formula  space group  case  theory  largest spin moment on one atom [μB]  expt.
hexagonal Ba$_{3}$AlN$_{3}$  P6$_{3}$/m, #176  neutral V$_{Ba}$ center, 42-site supercell  MS0  0.507  -
hexagonal Ni$_{2}$Mo$_{3}$O$_{8}$  P6$_{3}$mc, #186  -  PBEsol+U  1.819  ordered moment 1.47 μB (hexagonal, polar honeycomb M2Mo3O8 type, single crystal, for Ni, 2 K, single-crystal neutron diffraction)